Computed values

Experimentally, unstrained AlN (P63mc) has a volume of 10.43 Å³/atom (diffraction). At the PBEsol+D3(BJ) level, rock salt AlN ((001) in-plane biaxial strain of -1%) shows a mean atomic volume of 8 A^3/atom.
According to SevenNet-0 (machine-learned potential), orthorhombic MnFePtNi9 (No. 38) has a lowest zone-centre optic mode frequency (negative when imaginary) of 66.28 1/cm.